Computed values

| Formula | Space group | Case | Method | Remark | Result | lab value |
|---|---|---|---|---|---|---|
| MnPt2Co3 | C2/m | +0.75% uniaxial strain along [010] | PBEsol+DMFT | - | largest screened d-shell local moment in the paramagnetic phase 3.248 Bohr magnetons; highest instantaneous on-site magnetic moment of the d electrons 3.495 Bohr magnetons | - |
| AgMn3Ti8 | P4/mmm | - | DFT (PBEsol) | - | electronic density of states near the Fermi level (within about 0.4 eV) 1.221 states/eV per atom; Voigt–Reuss–Hill shear modulus 21.65 GPa; Young's modulus (Voigt–Reuss–Hill average) 61.86 GPa; elastic stiffness constant C11 274.6 GPa; elastic stiffness constant C12 77.43 GPa; elastic stiffness constant C13 100.9 GPa | - |
| Sn2Pt5Ag5 | Pmmm | - | rSCAN | doubtful: it includes the strain energy of another functional's geometry | E_f -0.11 eV/atom | - |
| PtSnS2Se2 | Pm | lattice parameters set to TiPtS2Se2 values | HSE12s | - | computed band gap 1.07 eV | - |
| AgCaTe2 | P4/mmm | - | WC | - | electronic density of states near the Fermi level (within about 0.2 eV) 0.484 states/eV per atom; average Fermi velocity 5.260 10⁵ m/s; elastic stiffness constant C11 83.61 GPa; elastic stiffness constant C12 63.41 GPa; elastic stiffness constant C13 18.38 GPa; elastic stiffness constant C33 120.8 GPa | - |
| NiAs-type platinum monobismuthide | - | - | DFT (PBEsol) | - | volume 22.6 Å^3/atom | volume = 22.13 Å³/atom (diffraction) |
| NiHf2Si2 | C2/m | biaxial ε∥ = +1.2%, (001) plane | AM05 | - | electronic density of states near the Fermi level (within about 0.2 eV) 0.522 states/eV per atom | - |
| Al3Y4N7 | R3m | - | HSE06 hybrid DFT | - | computed min. direct gap 1.962 eV; hole effective mass (harmonic mean over directions) 0.460 m₀ | - |